Calculated properties

We ran BEEF-vdW on PrAs [Fm3̄m, no. 225] and found that its formation enthalpy is -1.49 eV per atom. Experimentally, it has a formation enthalpy of -73.4 kcal/mol, or -1.59 eV/atom (NaCl structure).
When Heusler Ni₂NbGa [Fm3̄m, no. 225] is calculated with B3LYP, the formation enthalpy is -0.36 eV per atom.
We ran HSE on RbY(TeO₃)₂ [Pnma, no. 62] and found that its formation enthalpy is -1.92 eV per atom.
When hexagonal ZnS is calculated with HSEsol, the formation enthalpy is -0.97 eV per atom. As measured, ZnS (F-43m) has a formation enthalpy of -205.98 kJ/mol (298 K, more stable of two crystalline forms).
When Ti₃GeC₂ [P6₃/mmc, no. 194] is calculated with revPBE, the formation enthalpy is -0.82 eV per atom.
When ZrIrSn [P-62c] is calculated with PBE+D3, the formation enthalpy is -0.78 eV per atom.
We ran HSEsol on orthorhombic YF3 [Pnma] and found that its formation enthalpy is -4.38 eV per atom. Experimentally, it has a formation enthalpy of -1718 kJ/mol (orthorhombic).
When Ni3S4 [Fd-3m] is calculated with B3LYP, the formation enthalpy is -0.44 eV per atom. Measurements on Ni3S4 (Fd-3m) find a formation enthalpy of -301.1 kJ/mol (298.15 K, assessed value in thermochemical tables).
When K₃GdF₆ [P2₁/c, no. 14] is calculated with B3LYP, the formation enthalpy is -3.57 eV per atom.
We ran HSE06+D3 on Ba₃P₃O₁₀Cl [Pca2₁, no. 29] and found that its formation enthalpy is -2.92 eV per atom.
When Pb₃Bi(PO₄)₃ [Cc, no. 9] is calculated with DFT-LDA, the formation enthalpy is -2.19 eV per atom.
When LiNO₃ [R3̄c, no. 167] is calculated with rev-vdW-DF2, the formation enthalpy is -1.09 eV per atom. In the lab, it shows a formation enthalpy of -483.1 kJ/mol (298 K).
When BeSO4 [I-4] is calculated with rev-vdW-DF2, the formation enthalpy is -1.91 eV per atom. In the lab, it shows a formation enthalpy of -288.05 kcal/mol (α, 298 K).
When α-CaB₄O₇ is calculated with r²SCAN0, the formation enthalpy is -2.86 eV per atom. Experimentally, it has a formation enthalpy of -798.8 kcal/mol, or -2.887 eV/atom (single crystal, 298 K).
We ran LAK on Eu₃S₄ [I4̄3d, no. 220] and found that its formation enthalpy is -2.08 eV per atom.
When ThOSe [P4/nmm] is calculated with optB88-vdW, the formation enthalpy is -3.13 eV per atom.